Computed values

formula, symmetry, system, experiment, method, remark, result
Zn2SSe, "P3m1, trigonal", -, -, Stillinger-Weber (force field), -, V/N 21.3 Å³/atom
MoSi4C5, "P3m1, trigonal", -, -, GFN1-xTB (tight binding), -, V/N 11.8 Å³/atom
In2Ga2Sb3As, Pmm2, -, -, DFT (PBEsol), doubtful, electronic DOS in a window of about ±0.2 eV centered on the Fermi energy 0.021 states/eV per atom
CuAl7, "C2/m, monoclinic", "(001) plane strained biaxially by -3.6%, remaining dimensions unchanged", -, r2SCAN meta-GGA, -, electronic DOS in a window of about ±0.2 eV centered on the Fermi energy 0.333 states/eV per atom; average of the two in-plane principal stresses (tension taken as positive) -10.24 GPa
NbW2Si6, C222, -, -, MACE-MPA-0 (machine-learned potential), -, V/N 13.8 Å³/atom
MgZn2O3, Imm2, +1.8% shear strain between [001] and [100], -, rigid-ion Morse (force field), -, strain energy 0.772 meV/atom; shear stress 1.167 GPa
ferroelectric orthorhombic HfO2, -, -, "HfO2 (monoclinic, P21/c): smallest direct gap = 5.61 eV (powder, 300 K, diffuse reflectance)", DFT (PBEsol), -, calculated min. direct gap 4.557 eV
CsTlI2, "P-3m1, trigonal", -, -, DFT (PBEsol), without LO-TO splitting, highest Γ-point phonon frequency 69 1/cm
MgS, F-43m, +1.5% uniaxial strain along [111], unstrained MgS (Fm-3m): volume = 17.61 Å³/atom (diffraction), r2SCAN meta-GGA, -, V/N 22.9 Å³/atom
Ba3ZrPb2O9, "P-3m1, trigonal", -, -, DFT (PBEsol), -, c33 223.8 GPa; c44 82.30 GPa
Ag2Se, "Pn-3m, cubic", -, -, WC, without LO-TO splitting, highest Γ-point phonon frequency 275 1/cm
AsSI, "Pnma, orthorhombic", +1% (001) biaxial strain, -, rev-vdW-DF2, -, strain energy 0.752 meV/atom; average of the two in-plane principal stresses (tension taken as positive) 0.478 GPa
1T-ZrSe2, -, -, -, GFN1-xTB (tight binding), doubtful: it relaxed to a cell whose proportions differ from the given one's by over 8%, V/N 24.4 Å³/atom
MnFePtPd, "Pmmm, orthorhombic", under 5 GPa pressure, -, DFT (PBEsol), -, V/N 13.2 Å³/atom
Hg3SSeTe, P3m1, +1.6% biaxial strain in the (0001) plane, -, DFT (PBE), -, V/N 32.1 Å³/atom
Na2Si2Se5, "Cmcm, orthorhombic", -0.75% (100) biaxial strain, -, HSE06@PBE, -, calculated band-gap energy 3.49 eV
BaTaO3, Pm-3m, -1% biaxial strain in the (001) plane, -, DFT (PBEsol), -, theoretical density 9.067 g/cc; mean nearest-neighbour distance 2.195 Å; distance from tantalum to the closest atom in its first coordination shell 2.021 Å; maximum first-shell Ta–neighbour separation r_max 2.053 Å; out-of-plane strain ε⊥ for the (001) orientation 0.569 %
C, "Fd-3m, cubic", -, "shear modulus = 511.1 GPa (diamond, single crystal, unrelaxed, resolved on {111}<110> slip system, from measured elastic constants), Young's modulus = 1000 GPa (diamond, 298 K), C11 = 1070 GPa (diamond, single crystal), C12 = 125 GPa (cubic, single crystal), C44 = 578 GPa (diamond, single crystal, 298 K)", DFT (PBEsol), -, polycrystalline shear modulus in the Voigt-Reuss-Hill approximation 527.5 GPa; VRH Young's modulus 1139 GPa; c11 1071 GPa; c12 141.2 GPa; c44 573.9 GPa
dhcp Cu, -, +1.5% uniaxial deformation along [11-20], -, GFN1-xTB (tight binding), -, strain energy 0.446 meV/atom; uniaxial stress (tension positive) 0.818 GPa
HfSi3O8, "P2, monoclinic", -, -, PET-OMat-S (machine-learned potential), -, V/N 8.9 Å³/atom
B5P3As2, R3m, -1.5% uniaxial strain along [0001], -, DFT (PBEsol), -, V/N 12.2 Å³/atom
Cd3Al2O6, "R3m, rhombohedral", -, -, DFT (PBE), -, E_form -1.66 eV atom⁻¹
Pb3ZrTi2O9, "Pm, monoclinic", -, -, r2SCAN meta-GGA, -, unit cell dimension a 5.838 Å; unit-cell parameter b 3.981 Å; c-axis length 8.983 Å; theoretical density 7.843 g/cc; mean nearest-neighbour distance 2.026 Å; angle β between the conventional lattice vectors a and c 105.0 °
YIn4N5, "I4/mmm, tetragonal", -, -, PET-OMat-S (machine-learned potential), -, c44 113.6 GPa; Poisson's ratio (Voigt–Reuss–Hill average) 0.249; longitudinal acoustic velocity (polycrystalline average) 6.079 km s⁻¹; transverse sound velocity vt of the polycrystalline aggregate 3.514 km s⁻¹; θD from elastic constants 488.2 K
VFe, "Pm-3m, cubic", -, saturation moment per atom = 0.41 μB (saturation magnetisation), revPBE, -, magnetic moment 0.40 μB per atom
InAl2GaO6, "R3, rhombohedral", -, -, DFT (PBE), -, total (electronic + ionic) dielectric constant 13.7
cubic PbTiO3, -, -, -, HSE06 hybrid DFT, -, calculated min. direct gap 2.778 eV
beta-FeB, -, -, -, DFT (PBE), -, maximum first-shell B–neighbour separation r_max 1.792 Å
Mo2Pt, "R32, rhombohedral", -, -, MACE-MPA-0 (machine-learned potential), -, polycrystalline shear modulus in the Voigt-Reuss-Hill approximation 85.17 GPa; VRH Young's modulus 229.5 GPa; c11 359.6 GPa; c12 220.0 GPa; c13 166.2 GPa; c33 434.3 GPa
Hf2Ge, "I4/mcm, tetragonal", +2% (001) biaxial strain, -, MACE-MPA-0 (machine-learned potential), -, strain energy 12.97 meV/atom; average of the two in-plane principal stresses (tension taken as positive) 5.201 GPa
ScCl3, R-3, +1.5% biaxial strain in the (0001) plane, -, DFT-LDA, doubtful, conduction-band effective mass 3.49 m_0
MnPtAs, "P-62m, hexagonal", treated as non-magnetic, -, r2SCAN meta-GGA, doubtful: it includes the strain energy of another functional's geometry, energy relative to the FM-initialized state 2226 meV per Mn atom